Simulation summary

When monoclinic W3NbS3Se5 (Pm) is calculated with PBE+D3(BJ), the lattice parameter a is 5.661 Å, the cell length b is 3.270 Å, the c is 12.47 Å, the mass density is 8.169 g/cc, the average distance from each atom to its closest neighbor is 2.464 Å and the conventional unit cell angle β is 90.55 deg.
We ran MACE-MPA-0 (machine-learned potential) on rhombohedral Co3RhSi4 (R3) and found that its G_Hill is 117.0 GPa, its Young's modulus (Voigt–Reuss–Hill average) is 302.0 GPa, its second-order elastic constant C11 is 386.2 GPa, its second-order elastic constant C12 is 152.2 GPa, its second-order elastic constant C13 is 165.4 GPa and its second-order elastic constant C33 is 430.5 GPa.
When CdZnSe2 (R3m) (on the lattice of CdZnS2) is calculated with MACE-MPA-0 (machine-learned potential) (remark: without LO-TO splitting), the highest-frequency Γ mode without LO–TO splitting is 247 cm^-1.
When orthorhombic Pb2Cs2F3I3 (Pmm2) is calculated with DFT-PBE, the mass density is 4.394 g/cc, the average distance from each atom to its closest neighbor is 2.837 Å, the lattice parameter a is 4.990 Å, the cell length b is 8.305 Å, the c is 10.19 Å and the ⟨dNN⟩ (F site, 2-fold coordination) is 2.508 Å.
We ran vdW-DF-C09 on Mg2SnGeO6 (R3) (-1.6% uniaxial strain along [1-100]) (remark: doubtful) and found that its directional harmonic mean hole mass ⟨1/mh*⟩⁻¹ is 1.764 m0.
We ran rSCAN on tetragonal PtRu (P4/mmm) ((001) biaxial strain, ε = +0.8%) and found that its average DOS within approximately ±0.2 eV of the Fermi level is 1.341 states/eV per atom and its ⟨vF⟩ is 4.851 10⁵ m/s.
When Nb2WMoO8 (C2/m) is calculated with PET-OMat-S (machine-learned potential) (remark: doubtful: it relaxed to a cell whose proportions differ from the given one's by over 8%), the mean atomic volume is 12.4 A^3/atom.
We ran PET-OMAD-S (machine-learned potential) on monoclinic Al6TaW (C2/m) and found that its wavenumber of the lowest-lying optical phonon at the Brillouin zone centre (negative if imaginary) is 99.36 cm^-1.
Measurements on NaSbO3 (R-3) find a volume of 12.92 Å³/atom (diffraction). When ilmenite sodium metaantimonate is calculated with CHGNet 0.3.0 (machine-learned potential), the mean atomic volume is 13.6 A^3/atom.
When rhombohedral Pb2NaCsF6 (R3) is calculated with DFT-PBE (remark: doubtful; without LO-TO splitting), the highest-frequency Γ mode without LO–TO splitting is 367 cm^-1.
When monoclinic Al2Co2Ti3 (C2/m) (+1.5% equibiaxial strain in (001), other strain components zero) is calculated with DFT-PBE, the calculated band gap is 0.00 eV.
When tetragonal NdOI (P4/nmm) is calculated with MACE-MPA-0+D3(BJ) (machine-learned potential), the mean atomic volume is 24.6 A^3/atom.
As measured, NiSi (Pnma) has a volume of 12.09 Å³/atom (diffraction). We ran GFN1-xTB (tight binding) on NiSi (P63/mmc) (started as NiAs type) and found that its mean atomic volume is 14.2 A^3/atom.
When B2 RhY is calculated with DFT (LDA), the average DOS within approximately ±0.2 eV of the Fermi level is 0.549 states/eV per atom, the ⟨vF⟩ is 4.750 10⁵ m/s, the G_Hill is 37.53 GPa, the Young's modulus (Voigt–Reuss–Hill average) is 102.8 GPa, the second-order elastic constant C11 is 175.2 GPa and the second-order elastic constant C12 is 110.3 GPa.
We ran r²SCAN+rVV10 on graphite (C) (P63/mmc) (+3% biaxial strain in the (0001) plane, other dimensions held) and found that its strain energy is 58.84 meV/atom and its average in-plane stress (tensile positive) is 33.74 GPa.
When tetragonal MoSiC2 (P-4m2) is calculated with MACE-MPA-0 (machine-learned potential) (remark: without LO-TO splitting), the highest-frequency Γ mode without LO–TO splitting is 706 cm^-1.
We ran GW (G0W0@PBE) on orthorhombic Al2Se2ClBr (Pmm2) ((001) biaxial strain, ε = +1.2%) and found that its calculated band gap is 2.58 eV.
We ran rev-vdW-DF2 on orthorhombic In2B3N5 (Fmm2) and found that its electron effective mass m* is 0.56 m0.
We ran DFT (r2SCAN) on orthorhombic Sn4CoTh (Cmcm) (in the ThCoGa4 lattice) and found that its average DOS within approximately ±0.4 eV of the Fermi level is 0.458 states/eV per atom.
We ran GFN1-xTB (tight binding) on WSSe (P3m1) and found that its mean atomic volume is 17.9 A^3/atom.
We ran DFT-PBEsol on trigonal Zn2Hg3CdS6 (P3m1) and found that its mean atomic volume is 23.2 A^3/atom.
We ran DFT-PBEsol on orthorhombic HfSnS3 (Pnma) (uniaxially strained by -2% along [010]) and found that its first-shell Hf bond distance (max.) is 2.552 Å and its mean strain normal to the load axis is 0.569 %.
We ran PET-OMAD-S (machine-learned potential) on trigonal Cd4Mg2Se3Te3 (P3m1) and found that its G_Hill is 12.95 GPa, its Young's modulus (Voigt–Reuss–Hill average) is 35.26 GPa, its second-order elastic constant C11 is 60.32 GPa, its second-order elastic constant C12 is 35.93 GPa, its second-order elastic constant C13 is 30.26 GPa and its second-order elastic constant C33 is 68.88 GPa.
We ran DFT-PBE on tetragonal Tl2SbBi (P4/mmm) and found that its average DOS within approximately ±0.2 eV of the Fermi level is 0.467 states/eV per atom.